| Crystal | Symmetry | System | Functional | Remark | Result | experiment |
|---|---|---|---|---|---|---|
| Al$_{2}$BiLaO$_{6}$ | #121 | +0.75% [100] uniaxial strain | r2SCAN | - | lattice constant c 7.594 Å; density 7.625 g/cm³; mean distance to the nearest neighbour 2.020 Å; shortest distance from La to its first shell of neighbours 2.513 Å; longest distance from La to its first shell of neighbours 2.862 Å; mean transverse strain -0.172 % | - |
| α-dirhodium trioxide | - | -0.75% biaxial strain parallel to (10$\bar{1}$0) | PBE | - | lattice constant c 13.94 Å; density 7.794 g/cm³; mean distance to the nearest neighbour 2.044 Å; shortest distance from O to its first shell of neighbours 2.043 Å; longest distance from O to its first shell of neighbours 2.087 Å; strain normal to the (10-10) plane 0.784 % | unstrained Rh2O3 (corundum, low-temperature modification, R-3c): a = 5.108, c = 13.87 Å; unstrained Rh2O3 (rhombohedral, R-3c): density = 8.2 g/cm³ |
| wurtzite magnesium telluride | - | +3% biaxial strain parallel to (10$\bar{1}$0) | PBE | - | lattice constant c 7.724 Å; density 3.550 g/cm³; mean distance to the nearest neighbour 2.825 Å; shortest distance from Te to its first shell of neighbours 2.825 Å; longest distance from Te to its first shell of neighbours 2.870 Å; strain normal to the (10-10) plane -2.834 % | unstrained MgTe (wurtzite, P63mc): a = 4.53, c = 7.34 Å, density = 3.85 g/cm³ |
| Hg$_{4}$MgSeTe$_{4}$ | #82 | +0.75% [110] uniaxial strain | PBE | - | lattice constant c 6.516 Å; density 6.706 g/cm³; mean distance to the nearest neighbour 2.777 Å; shortest distance from Mg to its first shell of neighbours 2.815 Å; longest distance from Mg to its first shell of neighbours 2.818 Å; mean transverse strain -0.284 % | - |
| ordered Cd$_{0.5}$Hg$_{0.5}$Te | #115 | -1% biaxial strain parallel to (100) | PBEsol | - | lattice constant c 6.425 Å; density 6.920 g/cm³; mean distance to the nearest neighbour 2.805 Å; shortest distance from Te to its first shell of neighbours 2.801 Å; longest distance from Te to its first shell of neighbours 2.815 Å; strain normal to the (100) plane 0.991 % | - |
| copper monoxide | #131 | +1% [100] uniaxial strain | PBE | - | lattice constant c 5.146 Å; density 5.844 g/cm³; mean distance to the nearest neighbour 1.960 Å; shortest distance from O to its first shell of neighbours 1.958 Å; longest distance from O to its first shell of neighbours 1.967 Å; mean transverse strain -0.246 % | unstrained CuO (C2/c): density = 6.4 g/cm³ (293 to 298 K) |
| BePb$_{2}$SrTi | #129 | - | PBE | doubtful | lattice constant c 11.60 Å; shortest distance from Pb to its first shell of neighbours 2.572 Å | - |
| CS$_{2}$Ti$_{2}$ | #139 | -0.5% biaxial strain parallel to (001) | PBE+D3(BJ) | doubtful | lattice constant c 10.17 Å | - |
| Cu$_{5}$Ni | #187 | - | PBE | doubtful | lattice constant c 12.60 Å | - |
| VHf2IrO8 | Imm2 | at 10 GPa | r2SCAN | doubtful | lattice constant c 6.066 Å | - |
| GePb$_{2}$Se$_{3}$ | #164 | +0.5% biaxial strain parallel to (10$\bar{1}$0) | PBEsol | - | lattice constant c 10.37 Å; density 7.700 g/cm³; mean distance to the nearest neighbour 2.927 Å; shortest distance from Ge to its first shell of neighbours 2.828 Å; longest distance from Ge to its first shell of neighbours 2.836 Å; strain normal to the (10-10) plane -0.441 % | - |
| NbTiN2 | P4/mmm | -1% biaxial strain in the (100) plane | PBEsol | - | lattice constant c 4.261 Å; density 7.144 g/cm³; mean distance to the nearest neighbour 2.131 Å; shortest distance from N to its first shell of neighbours 2.131 Å; longest distance from N to its first shell of neighbours 2.146 Å; strain normal to the (100) plane 0.748 % | - |
| Mg$_{2}$N$_{4}$SiSn | #82 | -1.5% biaxial strain parallel to (100) | PBE | - | lattice constant c 8.756 Å; density 4.250 g/cm³; mean distance to the nearest neighbour 1.888 Å; shortest distance from Si to its first shell of neighbours 1.768 Å; longest distance from Si to its first shell of neighbours 1.769 Å; strain normal to the (100) plane 1.456 % | - |
| lithium hexafluoroarsenate(V) | #148 | - | PBEsol | - | lattice constant c 13.19 Å; density 3.318 g/cm³; mean distance to the nearest neighbour 1.804 Å; shortest distance from F to its first shell of neighbours 1.770 Å; longest distance from F to its first shell of neighbours 1.770 Å | a = 5.016, c = 13.028 Å (powder XRD) |
| HfSb$_{2}$SrTe$_{2}$ | #99 | -1.5% biaxial strain parallel to (100) | PBEsol | - | lattice constant c 9.139 Å; density 7.776 g/cm³; mean distance to the nearest neighbour 3.034 Å; shortest distance from Sr to its first shell of neighbours 3.237 Å; longest distance from Sr to its first shell of neighbours 3.473 Å; strain normal to the (100) plane 1.655 % | - |
| CoNiSi$_{4}$ | #123 | -2.25% [100] uniaxial strain | PBE | - | lattice constant c 5.448 Å; density 4.937 g/cm³; mean distance to the nearest neighbour 2.313 Å; shortest distance from Si to its first shell of neighbours 2.304 Å; longest distance from Si to its first shell of neighbours 2.810 Å; mean transverse strain 0.750 % | - |
| ordered W$_{0.75}$Mo$_{0.25}$O$_{3}$ | #75 | -3% biaxial strain parallel to (001) | PBE | doubtful | lattice constant c 8.303 Å; shortest distance from W to its first shell of neighbours 1.730 Å; strain normal to the (001) plane 2.221 % | - |
| Nd$_{2}$O$_{2}$Sb | #139 | -2% biaxial strain parallel to (110) | PBE | - | lattice constant c 13.44 Å | unstrained Nd2O2Sb (I4/mmm): c = 13.555 Å (single crystal, 293 K, single-crystal X-ray diffraction) |
| ordered W$_{0.5}$Mo$_{0.5}$O$_{3}$ | #85 | -2% [100] uniaxial strain | PBEsol | - | lattice constant c 7.967 Å; density 5.879 g/cm³; mean distance to the nearest neighbour 1.814 Å; shortest distance from Mo to its first shell of neighbours 1.729 Å; longest distance from Mo to its first shell of neighbours 1.893 Å; mean transverse strain 0.235 % | - |
| ordered In$_{0.125}$Al$_{0.875}$N | #156 | +1% biaxial strain parallel to (10$\bar{1}$0) | PBEsol | - | lattice constant c 20.65 Å; density 3.856 g/cm³; mean distance to the nearest neighbour 1.916 Å; shortest distance from In to its first shell of neighbours 2.063 Å; longest distance from In to its first shell of neighbours 2.205 Å; strain normal to the (10-10) plane -0.658 % | - |
| Li$_{2}$NbPS$_{6}$ | #146 | +2% [1$\bar{1}$00] uniaxial strain | PBE+D3(BJ) | - | lattice constant c 17.81 Å; density 2.787 g/cm³; mean distance to the nearest neighbour 2.173 Å; shortest distance from Li to its first shell of neighbours 2.398 Å; longest distance from Li to its first shell of neighbours 2.442 Å; mean transverse strain -0.465 % | - |
| MnNiP | #189 | +2.4% biaxial strain parallel to (10$\bar{1}$0) | PBEsol | - | lattice constant c 3.482 Å; density 7.118 g/cm³; mean distance to the nearest neighbour 2.231 Å; shortest distance from Ni to its first shell of neighbours 2.169 Å; longest distance from Ni to its first shell of neighbours 2.317 Å; strain normal to the (10-10) plane -2.011 % | - |
| K2Zn6O7 | P42/mnm | -1.5% biaxial strain in the (100) plane | r2SCAN | - | lattice constant c 3.276 Å; density 5.001 g/cm³; mean distance to the nearest neighbour 2.034 Å; shortest distance from O to its first shell of neighbours 1.859 Å; longest distance from O to its first shell of neighbours 2.070 Å; strain normal to the (100) plane 1.900 % | - |
| PbZrO3 | P4mm | +2.4% biaxial strain in the (100) plane | PBEsol | - | lattice constant c 4.353 Å; density 7.782 g/cm³; mean distance to the nearest neighbour 2.123 Å; shortest distance from Zr to its first shell of neighbours 1.951 Å; longest distance from Zr to its first shell of neighbours 2.402 Å; strain normal to the (100) plane -1.615 % | unstrained PbZrO3 (Pbam): density = 8.3 g/cm³ |
| BiSn | #119 | +3.6% biaxial strain parallel to (100) | PBEsol | - | lattice constant c 3.353 Å; density 9.061 g/cm³; mean distance to the nearest neighbour 3.154 Å; shortest distance from Bi to its first shell of neighbours 3.154 Å; longest distance from Bi to its first shell of neighbours 3.350 Å; strain normal to the (100) plane -6.662 % | - |
| MgB2H8 | P42nm | -0.5% biaxial strain in the (100) plane | r2SCAN | - | lattice constant c 5.554 Å; density 0.969 g/cm³; mean distance to the nearest neighbour 1.288 Å; shortest distance from B to its first shell of neighbours 1.205 Å; longest distance from B to its first shell of neighbours 1.220 Å; strain normal to the (100) plane 0.572 % | unstrained MgB2H8 (P42nm): a = 5.44, c = 6.15 Å (synchrotron powder X-ray diffraction); unstrained MgB2H8 (δ, P42nm): density = 0.987 g/cm³ |
| N$_{5}$Sc$_{4}$Y | #87 | -2% biaxial strain parallel to (110) | PBEsol | - | lattice constant c 4.475 Å; density 4.909 g/cm³; mean distance to the nearest neighbour 2.195 Å; shortest distance from Sc to its first shell of neighbours 2.169 Å; longest distance from Sc to its first shell of neighbours 2.301 Å; strain normal to the (110) plane 1.068 % | - |
| CoGa$_{5}$In$_{5}$La$_{2}$ | #119 | +1% biaxial strain parallel to (100) | PBE | - | lattice constant c 30.32 Å; density 6.671 g/cm³; mean distance to the nearest neighbour 2.784 Å; shortest distance from In to its first shell of neighbours 2.812 Å; longest distance from In to its first shell of neighbours 3.217 Å; strain normal to the (100) plane -0.719 % | - |
| elemental iron | #139 | -1.6% [100] uniaxial strain | PBE | - | lattice constant c 3.701 Å; density 8.717 g/cm³; mean distance to the nearest neighbour 2.379 Å; shortest distance from Fe to its first shell of neighbours 2.379 Å; longest distance from Fe to its first shell of neighbours 2.510 Å; mean transverse strain 0.281 % | unstrained Fe (Im-3m): density = 7897 kg/m³, or 7.897 g/cm³ (293 K) |
| CsAu3O2 | P-3m1 | - | PBE | doubtful | lattice constant c 5.254 Å | - |
| ordered AlAs$_{0.5}$Sb$_{0.5}$ | #160 | +1.6% biaxial strain parallel to (10$\bar{1}$0) | PBE | - | lattice constant c 21.10 Å; density 3.794 g/cm³; mean distance to the nearest neighbour 2.558 Å; shortest distance from Sb to its first shell of neighbours 2.646 Å; longest distance from Sb to its first shell of neighbours 2.723 Å; strain normal to the (10-10) plane -0.981 % | - |
| dihydrogen monoxide | #102 | - | r²SCAN+D3(BJ) | - | lattice constant c 3.158 Å; density 1.689 g/cm³; mean distance to the nearest neighbour 0.984 Å; shortest distance from H to its first shell of neighbours 0.984 Å; longest distance from H to its first shell of neighbours 0.984 Å | H2O (ice Ih (hexagonal), P63/mmc): density = 0.92 g/cm³ |